Simulation summary

HSE06 hybrid DFT run on Ba2SrP2O6 [C2/m] finished: calculated band gap Eg = 0.77 eV
rVV10 run on Na2PtI4Br2 [P-1] finished: calculated band gap Eg = 0.84 eV
HSE06 hybrid DFT run on Ga2AlN3 [P63mc] finished: calculated band gap Eg = 3.85 eV; vs measured: Ga2AlN3 (alloy, P63mc): band gap 4.09 eV (film, photoluminescence peak)
DFT-LDA run on SrPd2In [P63/mmc], +1% strain applied along the [11-20] axis finished: calculated band gap Eg = 0.00 eV